At the PW91 level, hafnium zirconium nitride (Hf<sub>3</sub>Zr<sub>2</sub>N<sub>5</sub>) [Immm, #71] (remark: doubtful: it includes the strain energy of another functional's geometry) shows an energy of formation of -1.80 eV per atom.
At the r²SCAN level, Cs<sub>2</sub>K<sub>3</sub>NaO<sub>2</sub>Te [P-4m2, #115] shows a mean electron mass of 0.42 electron masses.
At the GGA-PBE level, GaBBi2 [P3m1] shows a density of states within about 0.2 eV of the Fermi level of 0.234 states/eV per atom and a mean Fermi velocity of 4.358 10⁵ m/s.
At the GGA-PBEsol level, ZrNb2MoN4 [P2/m] shows an energy of formation of -1.15 eV per atom.
According to LDA, Sn<sub>2</sub>Re<sub>2</sub>S<sub>7</sub>Se [P3m1, #156] (remark: doubtful: it includes the strain energy of another functional's geometry) has an energy of formation of -0.29 eV per atom.
At the PET-MAD-S 1.6 (machine-learned potential) level, MoWO6 [P4mm] shows a volume of 14.1 Å³ per atom.
According to PBE+U, gadolinium iridium silicide (Gd<sub>2</sub>IrSi<sub>3</sub>) [P6/mmm, #191] has a largest spin moment on one atom of 6.920 μB.
According to GFN1-xTB (tight binding), SiGe [R-3m, #166] (+2% (0001) biaxial strain, out-of-plane dimension fixed) has a lowest optical phonon at the zone centre (negative if imaginary) of 73.13 cm⁻¹.
In the lab, AlAs (F-43m) shows a shear modulus of 42.4 GPa, a Young's modulus of 116 GPa, a C11 of 119.9 GPa (zincblende), a C12 of 57 GPa and a C44 of 59 GPa. At the TPSS level, zinc-blende AlAs [F-43m] shows a shear modulus (Hill average) of 40.89 GPa, a Young's modulus (Hill average) of 102.8 GPa, an elastic constant C11 of 107.5 GPa, an elastic constant C12 of 52.15 GPa and an elastic constant C44 of 53.12 GPa.
In the lab, TiO2 (P42/mnm) shows a volume of 10.41 Å³/atom (diffraction). According to GGA-PBEsol, rutile TiO<sub>2</sub> has a volume of 10.4 Å³ per atom.
According to PET-OMAD-S (machine-learned potential), Zr<sub>3</sub>N<sub>2</sub>O<sub>3</sub> [Cmcm, #63] (under uniaxial strain of +0.5% in the [001] direction) has an energy relative to the unstrained cell of 0.287 meV/atom and a uniaxial stress, positive in tension of 1.252 GPa.
At the GGA-PBE level, cadmium cobalt oxide (CdCo<sub>3</sub>O<sub>4</sub>) [Pm, #6] (remark: not the ground state) shows a density of states at the Fermi level of 0.188 states/eV per atom, a spin polarisation near the Fermi level of -87.36 % and a largest spin moment on one atom of 2.365 μB.